| compound | space group | case | theory | remark | result | experiment |
|---|---|---|---|---|---|---|
| Nb2WTaO8 | Pmmm | on the lattice of Nb2WVO8 | r2SCAN meta-GGA | - | density of states within about 0.4 eV of the Fermi level 0.472 states/eV per atom | - |
| CrMo₃CN₃ | No. 6 | external pressure of 1.5 GPa | DFT (PBE) | - | calculated band gap 0.00 eV | - |
| TaLaN₂O | No. 69 | +1% uniaxial deformation along [010] | HSE06@PBE | - | calculated band gap 1.78 eV | unstrained TaLaN2O (perovskite): optical gap = 2.0 eV (powder, from absorption onset wavelength, diffuse reflectance) |
| In | No. 191 | - | r2SCAN meta-GGA | - | density of states within about 0.2 eV of the Fermi level 0.571 states/eV per atom; mean Fermi velocity 13.26 10⁵ m/s | - |
| beta-Ti | - | - | revTPSS | - | density of states at the Fermi level 2.106 states/eV per atom; mean Fermi velocity 3.095 10⁵ m/s | - |
| WNbS₄ | No. 187 | under +3.38% shear between [1-100] and [11-20] | PBE+D3(BJ) | - | density of states within about 0.2 eV of the Fermi level 0.421 states/eV per atom; energy relative to the unstrained cell 5.022 meV/atom; shear stress 2.616 GPa | - |
| Ge₅Sn | No. 155 | - | PW91 | - | volume 21.0 Å³/atom | - |
| WHfS2Se2 | P3m1 | on the lattice of WMoS2Se2 | r2SCAN+D3(BJ) | - | mean distance to the nearest neighbour 2.476 Å; mean distance from the Hf site to its 6 nearest neighbours 2.529 Å | - |
| InAl5N5P | P3m1 | - | DFT-LDA | - | calculated band gap 0.00 eV | - |
| MgO | No. 225 | - | GW (G0W0 from PBEsol) | - | calculated smallest direct gap 6.922 eV | band gap = 8.0 eV (probably optical gap) |
| V₂Ti₅C₂N₅ | No. 160 | +1.5% biaxial strain parallel to (0001) | PET-OMAD-S (machine-learned potential) | - | energy relative to the unstrained cell 6.399 meV/atom; mean in-plane stress, positive in tension 7.335 GPa | - |
| Ga₅InP₆ | No. 146 | - | SevenNet-0 (machine-learned potential) | - | elastic constant C44 27.61 GPa; Poisson's ratio (Hill average) 0.316; Vickers hardness (empirical estimate) 4.596 GPa; longitudinal speed of sound in a polycrystal 5.224 km/s; transverse speed of sound in a polycrystal 2.711 km/s; elastic Debye temperature 323.9 K | - |
| Ge5S2Se3 | C2/m | at 1.5 GPa | r2SCAN meta-GGA | - | longest distance from S to its first shell of neighbours 2.726 Å; change in volume -2.224 % | - |
| MnP-type NiGe | - | +0.8% uniaxial deformation along [100] | DFT (PBEsol) | - | longest distance from Ge to its first shell of neighbours 2.486 Å; mean transverse strain -0.289 % | - |
| AlScYN₃ | No. 38 | external pressure of 12 GPa | PBE0 | - | calculated band gap 2.14 eV | - |
| NbTiSi₄ | No. 22 | - | PET-OMAD-S (machine-learned potential) | - | formation energy -0.67 eV/atom | - |
| GaInSSe | No. 160 | +3% axial strain along [11-20] at fixed cross-section | r2SCAN+rVV10 | - | electron effective mass 0.14 m_e | - |
| Hg4SSe3 | P3m1 | - | AM05 | - | elastic constant C44 10.83 GPa; Poisson's ratio (Hill average) 0.390; longitudinal speed of sound in a polycrystal 3.013 km/s; transverse speed of sound in a polycrystal 1.278 km/s; elastic Debye temperature 140.3 K | - |
| FeS | No. 129 | - | optB88-vdW | not the ground state; doubtful: it relaxed to a cell whose proportions differ from the given one's by over 8% | density of states within about 0.2 eV of the Fermi level 1.002 states/eV per atom; mean Fermi velocity 2.631 10⁵ m/s; spin polarisation near the Fermi level -46.00 %; largest spin moment on one atom 1.406 μB | FeS (hexagonal): ordered moment = 4 μB (for Fe, neutron diffraction) |
| CdI2-type HfS₂ | - | +1% biaxial strain parallel to (0001) | DFT-LDA | - | lowest optical phonon at the zone centre (negative if imaginary) 152.7 cm⁻¹ | - |
| NbAgS₃ | No. 161 | +1.2% uniaxial deformation along [1-100] | DFT (PBEsol) | - | calculated smallest direct gap 0.471 eV | - |
| MgZn4O5 | Cm | +2% biaxial strain in the (100) plane | SevenNet-l3i5 (machine-learned potential) | - | volume 12.6 Å³/atom | - |
| ScSbSTe2 | R3m | - | optB88-vdW | - | shear modulus (Hill average) 25.50 GPa; Young's modulus (Hill average) 63.55 GPa; elastic constant C11 85.94 GPa; elastic constant C12 24.70 GPa; elastic constant C13 24.76 GPa; elastic constant C33 60.34 GPa | - |
| MoTiLi₂O₆ | No. 146 | - | DFT (PBE) | - | lowest optical phonon at the zone centre (negative if imaginary) 153.2 cm⁻¹; mean electronic relative permittivity 5.767; long-wavelength refractive index (mean over directions) 2.401; birefringence (extraordinary less ordinary index) -0.124 | - |
| HgGeNAs | P3m1 | - | MS2 | doubtful: it includes the strain energy of another functional's geometry | formation energy 0.42 eV/atom | - |
| body-centered cubic Ni | - | - | MEAM (force field) | - | volume 10.9 Å³/atom | Ni (Fm-3m): volume = 10.94 Å³/atom (diffraction) |
| CuTiO2 | R3m | - | r2SCAN meta-GGA | - | density of states within about 0.2 eV of the Fermi level 0.494 states/eV per atom; mean Fermi velocity 3.031 10⁵ m/s | - |
| Hf3CN2 | P2/m | - | r2SCAN meta-GGA | - | density of states within about 0.4 eV of the Fermi level 0.241 states/eV per atom | - |
| SnHfO₄ | No. 51 | -1.5% biaxial strain parallel to (100) | DFT (PBEsol) | - | hole mass (harmonic mean over directions) 3.804 m_e; energy relative to the unstrained cell 6.278 meV/atom; mean in-plane stress, positive in tension -3.367 GPa | - |
| MoWO₆ | No. 123 | - | CHGNet 0.3.0 (machine-learned potential) | - | volume 14.3 Å³/atom | - |
| bcc Fe | Im-3m | - | DFT (PBEsol) | - | density 8.566 g/cm³; mean distance to the nearest neighbour 2.414 Å; lattice constant a 2.787 Å; mean distance from the Fe site to its 8 nearest neighbours 2.414 Å | density = 7.874 g/cm³ (at STP), a = 2.866 Å (bcc, polycrystal, 298 K, high-purity vacuum-melted iron) |
| Au₃InO₂ | No. 166 | - | DFT (PBEsol) | doubtful | formation energy -0.11 eV/atom | - |